First-principles data

Calculations on Mg$_3$Sb$_2$ [P$\bar{3}$m1] ((11$\bar{2}$0) biaxial strain, ε = +0.5%) with r2SCAN yield a lowest optical phonon frequency at Γ (imaginary shown as negative) of 76.57 cm^-1.
With PBE, we obtain for a sheet of GeBiInTe$_4$ (remark: doubtful) an electron affinity (EA) of 4.49 eV.
Measurements on Na2ZnBr4 (Pnma) find a = 14.463, b = 8.53, c = 6.766 Å (diffraction, on the paper's own axes). With PBEsol, we obtain for Na$_2$ZnBr$_4$ [Pnma] a cell length a of 14.42 Å, a b of 8.526 Å, a lattice parameter c of 6.699 Å, a calculated density of 3.475 g/cm3, a mean nearest-neighbour (NN) spacing of 2.551 Å and a shortest Na nearest-neighbour distance of 2.917 Å.
Calculations on KLaTi$_2$O$_6$ [Pmm2] with PBEsol yield an enthalpy of formation of -3.19 eV per atom.
Calculations on a sheet of NbWReS$_6$ with r2SCAN yield a cell length a of 3.203 Å, a b of 16.64 Å, a mean nearest-neighbour (NN) spacing of 2.404 Å, a vertical distance between the top and bottom atoms of 3.186 Å, a shortest S nearest-neighbour distance of 2.379 Å and a first-shell S bond distance (max.) of 2.454 Å.
As measured, Au (Fm-3m) has a bulk modulus of 173.2 GPa (298 K, isothermal). Calculations on hcp Au [P6$_3$/mmc] with PBE yield a B$_0$ of 144 GPa.
Calculations on Al2AsSb [R3m] (+1.5% biaxial strain in the (0001) plane) with GW (G₀W₀@PBE) (remark: doubtful: the k-mesh, or the interpolation on it, may be too coarse) yield a theoretical lowest direct bandgap of 1.021 eV.
Calculations on Lu$_5$V$_2$C$_7$ [Cmmm] with PBE yield a largest on-site spin moment of 0.000 μ_B.
Calculations on AlB3N4 [Imm2] with PBE+D3(BJ) yield a cell volume per atom of 10.3 Å3/atom.
Calculations on SnSiC2 [P3m1] (P3m1 order with 25% unlike pairs) with PBEsol yield a theoretical band gap of 1.11 eV.
With PBE, we obtain for ordered In$_{0.875}$Ga$_{0.125}$As$_{0.125}$Sb$_{0.875}$ [R3m] (uniaxial [0001] strain of -2.4%) an energy difference ΔE with respect to the unstrained lattice of 3.977 meV atom⁻¹ and a stress along the uniaxial loading direction (positive for tension) of -1.508 GPa.
Calculations on WGe$_2$O$_6$ [C222] with PBEsol yield an average DOS within approximately ±0.2 eV of the Fermi level of 0.192 states/eV per atom.